| formula | space group | case | functional | remark | result | experimental value |
|---|---|---|---|---|---|---|
| Cs2Pb2O3 | R-3m | - | DFT (LDA) | - | electron effective mass m* 0.29 m_e | - |
| Cu1 Ni1 Sb2 Sr2 | P-6m2 | - | MACE-MPA-0 (machine-learned potential) | - | atomic volume 26.0 Å^3/atom | - |
| In5Ge | P2/m | - | DFT (r2SCAN) | - | ρ_calc 7.093 g/cm^3; nearest-neighbor distance averaged over all atoms 3.088 Å | - |
| Cd3 Hg2 Se6 Zn1 | P1 | - | hybrid DFT (HSE06) | - | atomic volume 28.1 Å^3/atom | - |
| Lu1 O4 W1 | Cmmm | - | DFT-PBEsol | - | E_f -2.65 eV per atom | - |
| Ag1 Cu1 | Pm-3m | - | optB88-vdW | - | atomic volume 14.9 Å^3/atom | - |
| In2 Ni1 Y1 | Cmcm | - | hybrid DFT (HSE06) | - | near-Fermi-level density of states (DOS, window half-width ≈ 0.4 eV) 0.370 states/eV per atom | - |
| zinc-blende SiGe | - | pressure: 4.5 GPa | GFN1-xTB (tight binding) | - | atomic volume 22.0 Å^3/atom | - |
| Au6As2O6SeS | R3 | - | hybrid DFT (HSE06) | - | electron effective mass m* 0.57 m_e | - |
| Ag1 La1 Pt4 | P-6m2 | - | SG4 | without LO-TO splitting | highest Γ-point phonon frequency 230 cm⁻¹ | - |
| Ca2 Mg4 S3 Te3 | C2/m | - | DFT (LDA) | - | atomic volume 22.9 Å^3/atom | - |
| In2CH2 | P-3m1 | - | DFT-PBEsol | - | atomic volume 16.6 Å^3/atom | - |
| Eu1 Ni3 | R-3m | - | DFT (r2SCAN) | - | bulk modulus B 82 GPa | - |
| Bi1 O4 Rb2 Sb1 | C2 | - | MS0 | - | direction-averaged hole mass m_h (harmonic mean) 2.303 m_e | - |
| F2 Hf1 N2 O6 | P-3m1 | - | RS-DDH | - | computed energy gap 6.59 eV | - |
| Au1 Ba2 Cu1 O4 | P4/mmm | -3% isotropic strain within the (100) plane | DFT-PBEsol | - | lowest optical phonon frequency at Γ (imaginary shown as negative) 37.29 cm⁻¹ | - |
| Fe1 Pd2 Ru1 Ti8 | I4/mmm | - | DFT (r2SCAN) | - | ρ_calc 6.833 g/cm^3; nearest-neighbor distance averaged over all atoms 2.671 Å; lattice constant a 4.306 Å; c-axis lattice parameter 19.73 Å; average distance from Ru to its 8 nearest neighbors 2.617 Å; average distance from Fe to its 8 nearest neighbors 2.617 Å | - |
| Ag4 Pb1 S6 Si1 | Cm | - | DFT-PBEsol | - | transverse acoustic velocity v_T in polycrystalline form 1.526 km/s; Debye temperature from elastic constants 182.1 K | - |
| Na2PbGeTeSe3 | Cm | - | DFT (r2SCAN) | - | electron effective mass m* 0.41 m_e | - |
| Cs1 F3 Nb1 | Pm-3m | - | PBEsol+SOC | doubtful: a missing or small moment may come from starting with too little spin, or none | computed energy gap 0.00 eV | - |
| Ca1 Pt1 Si3 | I4mm | - | hybrid DFT (HSE06) | - | computed energy gap 0.00 eV | band gap 0 eV (a metal, no gap) |
| In7PAs6 | R3m | -1% uniaxial strain along [11-20] | SevenNet-0+D3(BJ) (machine-learned potential) | - | atomic volume 27.9 Å^3/atom | - |
| Co1 La2 Ni1 Se6 | R-3 | - | hybrid DFT (HSE06) | - | atomic volume 21.3 Å^3/atom | - |
| Ga1 In3 S3 Se1 | Pm | - | hybrid DFT (HSE06) | - | lattice constant a 5.079 Å; cell length b 3.913 Å; c-axis lattice parameter 10.37 Å; ρ_calc 4.750 g/cm^3; nearest-neighbor distance averaged over all atoms 2.473 Å; β (conventional cell) 90.18 deg | - |